Computed values

PET-MAD-S 1.6 (machine-learned potential) predicts that HfN (P63/mmc) (started as P63/mmc) has a volume of 11.5 Å³ per atom. When HfN (Fm-3m) is measured, the volume is 11.53 Å³/atom (diffraction). PET-OMat-S (machine-learned potential) predicts that ordered SrS0.25Se0.75 (R-3m) has a volume of 30.4 Å³ per atom. GGA-PBE gives Ge2 Se1 Sn2 Te3 (Cm) (-1.6% uniaxial strain along [001]) a volume of 29.4 Å³ per atom. GGA-PBEsol predicts that shandite-type Ni3Tl2S2 (+1.5% biaxial strain in the (10-10) plane) has a volume of 16.8 Å³ per atom. GGA-PBEsol gives ordered In0.5Ga1.5O3 (R-3) (R-3 order with 50% unlike pairs) a volume of 10.5 Å³ per atom. GGA-PBEsol predicts that Ca1 Hf2 O6 Pb1 (P4/mmm) has a volume of 13.6 Å³ per atom. PBE+D3(BJ) predicts that As2 Mo1 (I4/mmm) has a volume of 15.7 Å³ per atom. Experiment gives As2 Mo1 (C2) a volume of 16.77 Å³/atom (diffraction). GGA-PBEsol gives Cd2 Pb2 Sn1 Te5 (R3m) (-1.5% biaxial strain in the (0001) plane) a volume of 29.8 Å³ per atom.